Computed values

| Formula | Symmetry | System | Theory | Remark | Result | measured |
|---|---|---|---|---|---|---|
| PtVSi | P63/mmc | biaxial ε∥ = +1.5%, (0001) plane | PBEsol | - | density of states within about 0.2 eV of the Fermi level 1.018 states/eV per atom; spin polarisation near the Fermi level 8.41 %; largest spin moment on one atom 0.375 μB; energy relative to the unstrained cell 8.182 meV/atom; mean in-plane stress, positive in tension 6.244 GPa | - |
| MnNi2Ge2 | Cmcm | biaxial ε∥ = -3%, (100) plane | SCAN | doubtful | density of states within about 0.2 eV of the Fermi level 1.299 states/eV per atom | - |
| WGa2B2 | Imm2 | biaxial ε∥ = -2.4%, (100) plane | LDA | doubtful | density of states within about 0.2 eV of the Fermi level 0.063 states/eV per atom | - |
| TiPd2Mg | P4/mmm | on the lattice of TiPd2Zn | PBE | doubtful: the k-mesh, or the interpolation on it, may be too coarse | density of states within about 0.2 eV of the Fermi level 0.923 states/eV per atom; mean Fermi velocity 2.890 10⁵ m/s | - |
| Ni | Im-3m | - | AM05 | - | density of states within about 0.2 eV of the Fermi level 1.745 states/eV per atom; mean Fermi velocity 2.524 10⁵ m/s; spin polarisation near the Fermi level -68.82 %; largest spin moment on one atom 0.598 μB | Ni (Fm-3m): ordered moment 0.62 μB (for Ni, neutron scattering) |
| CrMoN2 | P63/mmc | biaxial ε∥ = +3.6%, (0001) plane | optB88-vdW | - | density of states within about 0.2 eV of the Fermi level 0.733 states/eV per atom; energy relative to the unstrained cell 42.03 meV/atom; mean in-plane stress, positive in tension 20.02 GPa | - |
| MoZn3 | Pm-3m | on the lattice of TiZn3 | r2SCAN | - | density of states within about 0.2 eV of the Fermi level 0.222 states/eV per atom; shear modulus (Hill average) 77.63 GPa; Young's modulus (Hill average) 193.2 GPa; elastic constant C11 209.7 GPa; elastic constant C12 84.26 GPa; elastic constant C44 89.55 GPa | - |
| CsCl-type TiRu | - | [110] axis strained uniaxially by +2.4% | r2SCAN | - | density of states within about 0.2 eV of the Fermi level 0.223 states/eV per atom; mean Fermi velocity 7.333 10⁵ m/s; energy relative to the unstrained cell 6.431 meV/atom; uniaxial stress, positive in tension 6.324 GPa | - |
| CuO | P42/mmc | -3% biaxial strain in the (001) plane | optB86b-vdW | - | density of states within about 0.2 eV of the Fermi level 0.587 states/eV per atom; mean Fermi velocity 2.807 10⁵ m/s | - |
| Co4HfZrSi4 | Cmmm | - | r2SCAN | - | density of states within about 0.2 eV of the Fermi level 0.435 states/eV per atom | - |
| FeCo2Ni | P4/mmm | - | PBEsol | - | density of states within about 0.2 eV of the Fermi level 0.923 states/eV per atom; mean Fermi velocity 3.147 10⁵ m/s; spin polarisation near the Fermi level -66.21 %; largest spin moment on one atom 2.693 μB | - |
| AlBNAs | R3m | in the unit cell of AlBNP | PBEsol | - | density of states within about 0.2 eV of the Fermi level 0.386 states/eV per atom | - |
| Ti5Al2C3 MAX phase | - | - | revTPSS | - | density of states within about 0.2 eV of the Fermi level 0.310 states/eV per atom | - |
| Au3CuBi4 | P2/m | - | LDA (VWN) | - | density of states within about 0.2 eV of the Fermi level 0.407 states/eV per atom | - |
| MoSiC2 | P63mc | +2% biaxial strain in the (10-10) plane | LDA | - | density of states within about 0.2 eV of the Fermi level 0.378 states/eV per atom | - |
| hexagonal NiSe | - | - | optB88-vdW | - | density of states within about 0.2 eV of the Fermi level 0.665 states/eV per atom; mean Fermi velocity 3.986 10⁵ m/s | - |
| ZrTi3NbN5 | I4mm | - | PBE | - | density of states within about 0.2 eV of the Fermi level 0.411 states/eV per atom | - |
| LiGaTi2O6 | P4/mmm | - | r2SCAN | - | density of states within about 0.2 eV of the Fermi level 0.250 states/eV per atom | - |
| ordered Si0.5Ge0.5 | I-4m2 | - | LDA | - | density of states within about 0.2 eV of the Fermi level 0.354 states/eV per atom; mean Fermi velocity 13.32 10⁵ m/s | - |
| simple cubic Si | - | at 10 GPa | PBE | - | density of states within about 0.2 eV of the Fermi level 0.403 states/eV per atom; mean Fermi velocity 13.30 10⁵ m/s; shear modulus (Hill average) 29.45 GPa; Young's modulus (Hill average) 82.68 GPa; elastic constant C11 305.6 GPa; elastic constant C12 61.93 GPa | Si (Fd-3m): shear modulus 66.6 GPa (isotropic aggregate from single-crystal elastic data); Si (phase not stated) at ambient pressure: Young's modulus 165 GPa (melt-infiltrated phase in composite matrix, nanoindentation) |
| AgNiAl2 | Pmm2 | at 16 GPa | r2SCAN | - | density of states within about 0.2 eV of the Fermi level 0.353 states/eV per atom; mean Fermi velocity 6.870 10⁵ m/s | - |
| Al2Cu | P-3m1 | - | revTPSS | - | density of states within about 0.2 eV of the Fermi level 0.244 states/eV per atom; mean Fermi velocity 10.02 10⁵ m/s | - |
| RuAs | P63/mmc | - | rSCAN | - | density of states within about 0.2 eV of the Fermi level 0.665 states/eV per atom; mean Fermi velocity 4.779 10⁵ m/s | - |
| TaWN2 | Pmm2 | - | PW91 | - | density of states within about 0.2 eV of the Fermi level 0.404 states/eV per atom; mean Fermi velocity 5.017 10⁵ m/s | - |
| Cs4SnPCl3 | P-6m2 | - | PBE | doubtful | density of states within about 0.2 eV of the Fermi level 0.198 states/eV per atom | - |
| BaTaO3 | Pm-3m | - | WC | - | density of states within about 0.2 eV of the Fermi level 0.242 states/eV per atom | - |
| WAsBr | - | freestanding sheet, -0.5% equibiaxial in-plane strain | rev-vdW-DF2 | doubtful | density of states within about 0.2 eV of the Fermi level 0.265 states/eV per atom | - |
| ordered TiS1.5Se0.5 | P3m1 | +1.5% equibiaxial strain in (0001), other strain components zero | rev-vdW-DF2 | doubtful | density of states within about 0.2 eV of the Fermi level 0.185 states/eV per atom | - |
| CoRuNi2Ge4 | Pm | - | PBEsol | - | density of states within about 0.2 eV of the Fermi level 0.404 states/eV per atom | - |
| RbMnTe2 | I-4m2 | +3% equibiaxial strain in (001), other strain components zero | PBE | - | density of states within about 0.2 eV of the Fermi level 0.467 states/eV per atom; mean Fermi velocity 3.551 10⁵ m/s; spin polarisation near the Fermi level 100 %; largest spin moment on one atom 3.714 μB | - |
| RuPtNi2Al4 | R-3m | - | PBE | - | density of states within about 0.2 eV of the Fermi level 0.578 states/eV per atom | - |
| NiMo2 | Fm-3m | - | r2SCAN | - | density of states within about 0.2 eV of the Fermi level 1.232 states/eV per atom; mean Fermi velocity 3.727 10⁵ m/s | - |